r2SCAN meta-GGA predicts that trigonal Eu₂NF₂ (#156) has a formation energy of -2.8 eV per atom.

r2SCAN meta-GGA predicts that a (101)-oriented tetragonal TaLiN₂ surface (#141) has an ionization potential of 4.9 eV.

VASP (PBEsol with hybrid band edges) gives MoSe₂:Nb ([Nb] = 10^20.7 cm⁻³, growth temperature 1100 °C, anion share 0.7) a log10 of the holes per cm³ of 20.70, an acceptor level of 0.147 eV, a log10 of the solubility per cm³ of 20.77 and a supersaturation of -0.0432 eV.

r²SCAN+rVV10 predicts that a (210)-oriented cubic PaN₂ surface (#225) has a surface energy of 0.5 J/m².

r²SCAN+rVV10 predicts that a (111)-oriented fluorite-type lanthanum dihydride surface has a work function of 2.6 eV.

r2SCAN meta-GGA gives Co2Ni2As3Te2 (R3m) a density of 7.53 g/cm³, a cohesive energy of 3.76 eV/atom and a states at Fermi level of 0.58 per eV per atom.

Our DFT code (LDA) gives the AlInAs₂/Ge heterojunction with cation–Ge interface bonds and +1% strain in the Ge (remark: positive if it keeps its carrier in the second material) a valence band offset of 0.869 eV and a conduction band offset of 0.145 eV.

DFT (PBE) predicts that a (111)-oriented tetragonal Sn₂Th₃ surface (#127) has a surface energy of 1.2 J/m².

r²SCAN+rVV10 predicts that a (201)-oriented orthorhombic ThNH surface (#62) has an ionization potential of 4.5 eV.

r²SCAN+D4 gives orthorhombic BOF (boron oxyfluoride) (#29) a formation energy of -2.8 eV per atom. When B3O3F3 (phase not stated) is measured, the formation enthalpy is -2454 kJ/mol (298.15 K, solution calorimetry).

HSE06+D3 predicts that InOI (Pmmn) has a net magnetic moment of 0.0 μB per atom.

DFT (PBE) predicts that Ni2P (Fm-3m) has a volume of 12 Å³ per atom. In experiments on Ni2P (P-62m), the volume is 11.17 Å³/atom (diffraction).

r²SCAN+rVV10 gives a (0001)-oriented hexagonal PtMg₂Si surface (#194) a work function of 2.3 eV.

VASP (PBE, half hole) gives the dimer-reconstructed surface with H₂N–Si–CH₂–Si(O)(O)–H units at an applied strain of −1% a N 1s shift of 0.00 eV and a Si 2p shift of the right atom of 3.00 eV.

r2SCAN meta-GGA predicts that Mg4Ga3B6 (Pmmm) has a formation energy of -0.1 eV per atom.

r2SCAN meta-GGA gives LaInF6 (P21/m) a density of 5.18 g/cm³, an energy above competing phases of 40 meV/atom and a cohesive energy of 5.07 eV/atom.

r²SCAN+rVV10 predicts that tetragonal Be₃Te₂Cl₂ (#122) has a net magnetic moment of 0.0 μB per atom.

HSE06+D3 predicts that trigonal ZnTiN₂ (zinc titanium nitride) (#156) has a formation energy of -1.0 eV per atom.

DFT (PBE) predicts that a (110)-oriented CsCl-type PdMg surface (#221) has a surface energy of 1.1 J/m².

r²SCAN+U ΔSCF estimate, scaled to measurement (by force constants at a structure that a learned potential relaxed and DFT didn't) gives tetragonal ordered Na₀.₅Li₁.₅Se (#115) an estimated energy of Eu²⁺'s 5d-4f emission of 2.18 eV.

Our DFT code (PBEsol) predicts that SiC: 4H-SiC with 1 N and 1 H added, structure a8e4a3 has an energy from the start of -0.63 eV.

r2SCAN meta-GGA predicts that AcMgSi (I4/mmm) has a density of 5.74 g/cm³, a cohesive energy of 3.79 eV/atom and a states at Fermi level of 0.271 per eV per atom.

r2SCAN meta-GGA gives monoclinic Zn₄Cu₅Ni₂ (#12) a density of 8.87 g/cm³, an energy above competing phases of 25 meV/atom, a cohesive energy of 3.27 eV/atom and a states at Fermi level of 0.29 per eV per atom.

an estimate of Eu²⁺'s light (r²SCAN+U ΔSCF and a learned potential's force constants, scaled to measurement) gives SrHCl (P4/nmm) an estimated energy of Eu²⁺'s 5d-4f emission of 2.44 eV.

r2SCAN meta-GGA gives a (100)-oriented monoclinic AlRu₂La₂ surface (#14) (remark: on (100), nearest to Ru) a barrier to splitting gaseous H2 in r2SCAN of 0.13 eV, a transition-state energy for splitting H2 in r2SCAN of 0.13 eV and an energy of H2's fragments side by side in r2SCAN of -0.84 eV.

r2SCAN meta-GGA predicts that Na2BaMg(PO4)2 (P-3m1) has a calculated band gap of 5.9 eV.

band-to-band tunnelling in the simulated diode, from HSE06-matched PBE bands predicts that Al₃InP₄ (thickness 1.5 um, dopant conc. 2E+15 cm-3) (remark: an upper limit) has a log10 of the tunnelling current at breakdown of -20 A/cm².

r2SCAN meta-GGA predicts that trigonal CaBa₅O₆ (#164) has a volume of 20 Å³ per atom.

r2SCAN meta-GGA gives TbAl3 (R-3m) a density of 5.14 g/cm³, an energy above competing phases of 10 meV/atom and a states at Fermi level of 0.32 per eV per atom. In the lab, TbAl3 (hexagonal) shows a density of 5.124 g/cm³ (X-ray density).

r²SCAN+rVV10 gives orthorhombic TiLi₄S₄ (#23) a formation energy of -1.5 eV per atom.

HSE06 defect energies in mass action gives GaSe:Cd ([Cd] = 10^17.3 cm⁻³, growth temperature 800 °C, anion share 1) a log10 of the holes per cm³ of 15.97 and a log10 of the compensating charge per cm³ of 14.53.

r²SCAN+rVV10 predicts that a (001)-oriented triclinic NbS₂I₂ surface (#2) has a semilocal ionisation energy of 5.62 eV and a semilocal electron affinity of 4.09 eV.